| formula | space group | case | functional | remark | result | lab value |
|---|---|---|---|---|---|---|
| ordered Ga0.5Al0.5P | No. 115 | +1.5% [100] uniaxial strain | DFT-PBEsol | - | cell volume per atom 20.4 Å³ per atom | - |
| Rb2As2Cl3F5 | No. 1 | - | DFT-r2SCAN | doubtful | electron effective mass 2.24 m_e | - |
| Cu2Sb-type MnAlGe | No. 129 | - | DFT (LDA) | - | DOS near E_F (about ±0.2 eV) 0.560 states/eV per atom; spin polarisation of the electronic states near the Fermi level -16.44 %; largest local magnetic moment (spin contribution) 2.029 μB | ordered moment = 1.4 μB (powder, for Mn, neutron diffraction) |
| HfZrTi2S8 | No. 156 | -1% [11-20] uniaxial strain | rVV10 | - | cell volume per atom 21.2 Å³ per atom | - |